Computed values

compound & symmetry & case & method & remark & result & lab value \\
\hline
cubic Cu$_3$N & - & neutral N vacancy (V$_\text{N}$), 32-atom cell, Cu-rich growth conditions & SevenNet-l3i5 (machine-learned potential) & - & formation energy 1.39 eV & - \\
CN$_2$Zr$_3$ & Immm & - & PET-MAD-S 1.6 (machine-learned potential) & - & volume 12.5 Å³/atom & - \\
C$_2$N$_4$NbTa$_4$V & P3m1 & - & DFT (PBE) & doubtful: the cell and its end members may not have kept one structure & energy of mixing from Ta2NbCN2 and Ta2VCN2 in the P3m1 structure 3.875 meV/atom & - \\
CrMoN$_2$ & P6$_3$/mmc & neutral Cr vacancy (V$_\text{Cr}$), 32 atoms/cell & DFT (PBEsol) & - & mean outward shift of the defect site's first shell of neighbours 0.042 Å; largest shift of a host atom 0.084 Å & - \\
Cd$_2$Hg$_2$S$_3$Se & R3m & Al substitutional on Hg (Al$_\text{Hg}$) (next to 3 S and 1 Se), 1 out of 8 & DFT (PBE) & - & substitution energy -1.43 eV & - \\
Cu$_2$O & Pn$\bar{3}$m & Mn substitutional on Cu (Mn$_\text{Cu}$), 1 out of 32 & r2SCAN meta-GGA & - & substitution energy -0.48 eV & - \\
Ba$_2$CaF$_6$ & P$\bar{3}$m1 & - & DFT (PBEsol) & without LO-TO splitting & highest zone-center phonon 376 cm-1 & - \\
HfO$_4$Ti (001) & P2$_1$ & 15.1 Å slab & DFT (PBEsol) & - & surface energy 2.58 J/m2 & - \\
Zr2TeSSe2 & - & sheet & r2SCAN+rVV10 & doubtful: the step to a band edge, which was taken from another method's bands, may not hold here & electron affinity 5.18 eV & - \\
ZrSc5GaTe2 & Amm2 & - & PET-OMat-S (machine-learned potential) & - & transverse speed of sound in a polycrystal 2.748 km/s; elastic Debye temperature 322.2 K & - \\
BiLaSr (100) & I4/mmm & 4.9 Å slab & r2SCAN meta-GGA & - & density of states within about 0.2 eV of the Fermi level 1.790 states/eV per atom & - \\
Al$_2$As$_2$GaSb (100) & I$\bar{4}$m2 & 8.4 Å slab & HSE06@PBE & - & electron affinity 3.78 eV & - \\
AsCdCo (100) & P4/nmm & 10.0 Å slab & DFT (PBE) & - & magnetic moment 0.06 μB/atom & - \\
GaInO$_3$ & - & film, in (100) orientation,, ~13 Å thick, indexed on the ordered crystal's axes, outermost In replaced by Sc & r2SCAN meta-GGA & - & electron affinity 3.67 eV & - \\
Pd2GeSi & Pmn21 & (100) surface, 3.5 Å film & rev-vdW-DF2 & doubtful: it includes the strain energy of another functional's geometry & surface energy 1.31 J/m2 & - \\
Ni$_2$STe & R3m & freestanding sheet, 2 layers thick & PBE+D3(BJ) & - & mean distance to the nearest neighbour 2.317 Å; height between the outermost atoms 9.375 Å; mean spacing of the layers 6.010 Å & - \\
AlAs$_6$Ga$_3$In$_2$ & Cm & - & r2SCAN meta-GGA & - & mean distance from As to its 4 nearest neighbours 2.520 Å & - \\
c-BP (110) & - & 4.8 Å slab & PBE+D3(BJ) & doubtful: it includes the strain energy of another functional's geometry & surface energy 2.42 J/m2 & - \\
Ca$_3$O$_{12}$SrW$_2$Zn$_2$ & P1 & - & DFT-LDA & doubtful & electron effective mass 1.93 m_e & - \\
CNb (110) & F$\bar{4}$3m & 8.5 Å slab & r2SCAN meta-GGA & doubtful: it includes the strain energy of another functional's geometry & surface energy 2.11 J/m2 & CNb (Fm-3m): mean surface energy 2.35 J/m² \\
Ru & - & (0001) film, about 8 Å thick & vdW-DF & - & calculated band gap 0.00 eV & - \\
C15 ZrV2 & Fd-3m & Mn substituting for V, 1 in 16 & SevenNet-0 (machine-learned potential) & - & substitution energy -0.85 eV & - \\
AlCdInO$_4$ (11$\bar{2}$0) & R3m & 5.0 Å slab & PBE+D3 & - & electron affinity 4.56 eV & - \\
thortveitite (Sc2Si2O7) & C2/m & - & MACE-MPA-0 (machine-learned potential) & - & formation energy -3.34 eV/atom & - \\
C$_4$GeSi$_3$ & P3m1 & B substitutional on C (B$_\text{C}$) (site 4 of 4), 1 out of 16 & DFT (PBEsol) & - & substitution energy 1.96 eV & - \\
CrSBr & Pmmn & sheet, 1 layer & rSCAN & - & ionization potential 6.58 eV & - \\
InTe & P6$_3$/mmc & freestanding sheet, 3 layers thick & DFT-LDA & - & ionization potential 4.77 eV & - \\
zincblende SeZn (110) & - & 6.1 Å slab & DFT-LDA & - & calculated smallest direct gap 1.758 eV & bulk SeZn (F-43m): band gap 2.58 eV (298 K) \\
Hf2Ti2CN3 & R3m & - & DFT (PBEsol) & - & lattice constant a 3.111 Å; lattice constant c 30.24 Å & - \\
GeS$_4$Se$_4$Sn$_3$ & P3m1 & freestanding sheet, 2 layers thick & HSE06@PBE & - & calculated band gap 1.02 eV & - \\
AlGa$_2$In$_3$S$_3$Se$_3$ & Cm & freestanding sheet, 3 layers thick & PBE0@PBE & doubtful: differences from other cells or methods may come from unequal k-meshes, smearings or other settings & calculated smallest direct gap 2.231 eV & - \\
zincblende AlAs & F$\bar{4}$3m & - & r2SCAN meta-GGA & - & bulk modulus 77 GPa & bulk modulus 74 GPa (X-ray diffraction in a diamond anvil cell) \\